{"formula": "trigonal Pb₂SbBr", "sg": "P3m1, #156", "case": "-0.75% biaxial strain in the (0001) plane", "xc": "PBE", "effective mass of electrons [m₀]": 0.38}
{"formula": "monoclinic AlGaHfMoO₈", "sg": "Cm, #8", "case": "+1.2% biaxial strain in the (010) plane", "xc": "vdW-DF-C09", "strain energy [meV/atom]": 3.542, "average in-plane stress (tensile positive) [GPa]": 3.699}
{"formula": "MoSSe", "case": "sheet, +4.8% biaxial strain in its plane", "xc": "LDA", "softest optical mode frequency at q = 0 (negative if unstable) [cm⁻¹]": 113.7}
{"formula": "hexagonal Mg₁₀ZnPb", "sg": "P6̄2m, #189", "xc": "SevenNet-0 (machine-learned potential)", "atomic volume [Å³ per atom]": 22.7}
{"formula": "Pt2GeSi2", "sg": "I4/mmm", "xc": "r2SCAN", "density of states within about 0.2 eV of the Fermi energy [states/eV per atom]": 0.241}
{"formula": "cubic Al", "sg": "Fm3̄m, #225", "case": "at 9 GPa", "experiment": "Al (Fm-3m) at ambient pressure: volume = 16.60 Å³/atom (diffraction)", "xc": "rSCAN", "atomic volume [Å³ per atom]": 14.7}
{"formula": "tetragonal TiNbO₄", "sg": "I4̄m2, #119", "case": "+1.2% biaxial strain in the (001) plane", "xc": "PBE", "lattice strain Δd/d0 of the (001) planes [%]": -1.878}
{"formula": "rhombohedral TlBiS₂", "sg": "R3̄m, #166", "experiment": "band gap = 0.4 eV", "xc": "HSE06@PBE", "calculated minimum direct band gap [eV]": 0.613}
{"formula": "Mn2BiCl", "sg": "P3m1", "case": "at 1.5 GPa", "xc": "PBE", "dilatation ΔV/V [%]": -4.394}
{"formula": "hexagonal BaSrTi₂S₆", "sg": "P6̄m2, #187", "xc": "PW91", "density of states within about 0.2 eV of the Fermi energy [states/eV per atom]": 0.221}
{"formula": "GeSb₂SeTe₃", "case": "two-dimensional structure, -0.5% biaxial strain in its plane", "xc": "PBEsol", "remark": "doubtful", "electron affinity (EA) [eV]": 4.42}
{"formula": "orthorhombic SrMgCr₄O₈", "sg": "Imm2, #44", "xc": "PBE+U", "atomic volume [Å³ per atom]": 13.9}
{"formula": "InAlPSb", "sg": "Pmm2", "case": "-3% uniaxial strain along [001]", "xc": "PBEsol", "strain energy [meV/atom]": 3.885, "uniaxial tensile stress (negative in compression) [GPa]": -1.482}
{"formula": "alpha-quartz SiO₂", "sg": "P3₂21, #154", "experiment": "SiO2 (P42/mnm): optical gap = 8.75 eV (single crystal, 290 K, optical absorption threshold)", "xc": "HSE03", "calculated minimum direct band gap [eV]": 7.529}
{"formula": "trigonal MgHgSe₂", "sg": "P3m1, #156", "xc": "PBEsol0", "calculated bandgap [eV]": 1.59}
{"formula": "WSeTe", "case": "two-dimensional structure, +1.6% biaxial strain in its plane", "xc": "PBE", "softest optical mode frequency at q = 0 (negative if unstable) [cm⁻¹]": 134.8}